Calculated properties

formula & space group & case & method & T_N (fit to magnetic configurations) [K] & experiment \\
\hline
FeTi2O5 & Cmcm & transition: Néel & r2SCAN fit to orders, Monte Carlo & 40 & Néel temperature 41.8 K (with Fe and Ti partly mixed on their sites, by muon-spin rotation, on single crystals) \\